Relaxed structures from a DFT study of interstitial K in RuSi (P213)

They can include metastable forms and reference structures, such as a clean host or a free molecule. Learned potentials proposed many of the starting structures, and made any amorphous part.

A periodic cell (KRu36Si36, net moment 1 μB), relaxed in DD-RSH-CAM with forces of up to 0.12 eV/Å left:
73
Lattice="0 -4.7051 -9.4102 -9.4102 0 4.7051 -4.7051 9.4102 0" pbc="T T T"
Ru -4.979 -1.736 -7.644
Ru -5.262 2.867 -7.582
Si -2.716 -2.801 -7.506
Si -5.023 -4.255 -6.638
Si -5.094 0.403 -6.616
Si -5.105 5.061 -6.591
Ru -2.832 -0.539 -6.493
Ru -7.589 4.102 -6.513
Ru -7.751 -0.459 -6.418
Ru -1.748 -2.953 -5.309
Si -9.805 -1.098 -5.343
Ru -11.18 1.858 -5.274
Si -4.222 -1.981 -5.153
Ru -6.471 1.771 -5.241
Ru -6.375 -3.001 -5.128
Si -4.254 2.725 -5.142
Si -8.979 2.824 -5.095
Si -6.693 -0.472 -4.287
Si -1.903 -0.453 -4.347
Si -11.332 4.241 -4.278
Si -6.574 4.269 -4.314
Ru -4.114 0.524 -4.174
Si -11.468 -0.207 -4.055
Ru -8.866 0.674 -4.093
Ru -8.742 5.224 -4.141
Ru -4.063 5.259 -4.126
Ru -13.553 5.154 -4.021
Ru -9.981 -1.807 -3.025
Ru -5.154 2.932 -2.955
Ru -5.27 7.506 -2.952
Ru -5.194 -1.845 -2.935
Ru -9.96 2.949 -2.895
Si -7.434 -2.807 -2.804
Si -2.781 1.928 -2.817
Si -12.186 2.01 -2.767
Si -7.377 1.971 -2.837
Si -7.444 6.601 -2.769
Si -5.05 0.324 -2.014
Ru -7.589 -0.636 -1.928
Si -9.814 0.376 -1.941
Si -9.749 5.121 -1.949
Si -5.042 5.113 -1.932
Ru -2.867 -0.602 -1.838
Ru -12.308 4.146 -1.759
Ru -7.526 4.118 -1.786
Ru -2.785 4.146 -1.718
Ru -6.347 1.719 -0.776
Ru -1.727 1.677 -0.632
Ru -11.245 1.797 -0.614
Ru -11.172 6.485 -0.596
Ru -6.459 6.505 -0.578
Si -8.986 -1.973 -0.49
Si -9.036 2.715 -0.529
Si -4.202 2.717 -0.44
Si -8.972 7.472 -0.446
Si -4.306 7.517 -0.409
Si -6.636 -0.507 0.222
Ru -9.002 0.406 0.328
Si -11.308 4.29 0.371
Si -6.508 4.363 0.398
Si -6.61 8.925 0.401
Ru -4.067 0.501 0.515
Ru -8.794 5.277 0.49
Ru -4.138 5.351 0.554
K -7.233 1.912 1.517
Ru -10.002 2.86 1.727
Ru -9.986 7.664 1.756
Si -12.198 6.71 1.928
Si -7.441 6.607 1.956
Si -9.961 0.287 2.498
Si -9.876 5.356 2.521
Ru -12.395 8.874 2.924
Si -8.551 1.813 3.646
